Simulation summary

SrThB4C2 in R-3m; r2SCAN meta-GGA; volume: 13 Å^3/atom
tolbachite (CuCl2) in C2/m; HSE06+D3; volume: 21 Å^3/atom; vs lab value: volume 21.92 Å³/atom (diffraction)